- α′-Ag3In, -0.8% (111) biaxial strain: GGA-PBE mean atomic volume 18.9 A^3/atom; vs experiment: unstrained Ag3In (Pm-3m): volume = 17.79 Å³/atom (diffraction)
- monoclinic CoFe in P2/c: GGA-PBEsol mean atomic volume 10.9 A^3/atom; vs experiment: CoFe (Pm-3m): volume = 11.66 Å³/atom (diffraction)
- tetragonal CdMg3O4 in P-4m2: GGA-PBE mean atomic volume 13.3 A^3/atom
- SnSi3CGe3 in Pm: r²SCAN mean atomic volume 19.8 A^3/atom
- orthorhombic InVO4 in Cmmm: MACE-MPA-0+D3(BJ) (machine-learned potential) mean atomic volume 11.5 A^3/atom; vs experiment: InVO4 (Cmcm): volume = 13.53 Å³/atom (diffraction)
- orthorhombic BiInO3 in Pnma, +1% (001) biaxial strain: GGA-PBE mean atomic volume 14.4 A^3/atom; vs experiment: unstrained BiInO3 (Pnma): volume = 13.99 Å³/atom (diffraction)
- monoclinic MnCoAs4 in P2/m, +2% (001) biaxial strain: GGA-PBEsol mean atomic volume 15.5 A^3/atom
- Li2Au3F6 in C2/m: GGA-PBEsol (remark: doubtful: it relaxed to a cell whose proportions differ from the given one's by over 8%) mean atomic volume 12.7 A^3/atom
- hexagonal TiSiC2 in P6_3mc: GGA-PBEsol mean atomic volume 11.6 A^3/atom
- GeSi11 in P-4m2, +1.2% biaxial strain in the (001) plane: DFT-LDA mean atomic volume 20.0 A^3/atom
- hexagonal BN in P-6m2, -1.5% (0001) biaxial strain: DFT-LDA mean atomic volume 8.3 A^3/atom; vs experiment: unstrained BN (F-43m): volume = 5.91 Å³/atom (diffraction)
- rock-salt BaTe in Fm-3m, uniaxially strained by +2.4% along [001]: MACE-MPA-0 (machine-learned potential) mean atomic volume 45.2 A^3/atom; vs experiment: unstrained BaTe (Fm-3m): volume = 42.62 Å³/atom (diffraction)
- Mg3Cd2O5 in I4/mmm: GGA-PBEsol mean atomic volume 11.2 A^3/atom
- monoclinic Y2GaAlN4 in P2/m: DFT-LDA mean atomic volume 11.3 A^3/atom
- tetragonal SnSiC2 in P-4m2, uniaxially strained by +1.6% along [100]: PET-MAD-S 1.6 (machine-learned potential) mean atomic volume 13.1 A^3/atom
- SrSc2NbO6 in R32, at 4.5 GPa: GGA-PBE mean atomic volume 12.6 A^3/atom
- monoclinic CrPdOSe in Pm, uniaxially strained by +0.8% along [001]: DFT-LDA mean atomic volume 13.5 A^3/atom
- rhombohedral InGaN2 in R3m, +1.5% (0001) biaxial strain: GGA-PBEsol mean atomic volume 13.7 A^3/atom
- B2 VMn: GGA-PBE mean atomic volume 11.9 A^3/atom; vs experiment: volume = 12.19 Å³/atom (diffraction)
- hexagonal Ti2GaP3 in P-6m2: r²SCAN mean atomic volume 16.2 A^3/atom
- tetragonal BaPd2Sb2 in P4/mmm: vdW-DF-C09 mean atomic volume 25.0 A^3/atom
- monoclinic InGa3Al2N6 in Pm: GGA-PBEsol mean atomic volume 11.7 A^3/atom
- In3AlO6 in R3, -1.6% biaxial strain in the (0001) plane: PET-OMat-S (machine-learned potential) mean atomic volume 11.8 A^3/atom
- hexagonal RbC8 in P6/mmm, +1% (0001) biaxial strain: GGA-PBE mean atomic volume 14.0 A^3/atom